{"formula": "AgGdMg", "sg": "P-62m, no. 189", "xc": "PBEsol+SOC", "remark": "not the ground state", "net magnetic moment μ [μ_B/atom]": 2.44}
{"formula": "CrEuO3", "sg": "Pnma, no. 62", "xc": "HSE", "remark": "not the ground state", "net magnetic moment μ [μ_B/atom]": 1.80}
{"formula": "FeCaO2Cl(100)", "sg": "C2/m, no. 12", "case": "thickness t = 18.7 Å", "xc": "HSE03", "remark": "not the ground state", "net magnetic moment μ [μ_B/atom]": 0.90}
{"formula": "MnMg2Se3(100)", "sg": "Imm2, no. 44", "case": "thickness t = 4.2 Å", "xc": "LDA", "remark": "not the ground state", "net magnetic moment μ [μ_B/atom]": 0.83}
{"formula": "ZnCoRhTa(110)", "sg": "F-43m, no. 216", "case": "thickness t = 8.5 Å", "xc": "optPBE-vdW", "net magnetic moment μ [μ_B/atom]": 0.00}
{"formula": "Mn2NbS6", "sg": "C2/m, no. 12", "xc": "r2SCAN+rVV10", "net magnetic moment μ [μ_B/atom]": 0.58}
{"formula": "Sc4ZrTi6Mn5P8", "sg": "Cmm2", "xc": "GGA-PBEsol", "net magnetic moment μ [μ_B/atom]": 0.27}
{"formula": "melilite-type Nd2Be2SiO7", "xc": "PBEsol+U", "net magnetic moment μ [μ_B/atom]": 0.50, "experiment": "saturation moment per atom = 0.2033 μB (2 K, field-saturated magnetisation at 12 T)"}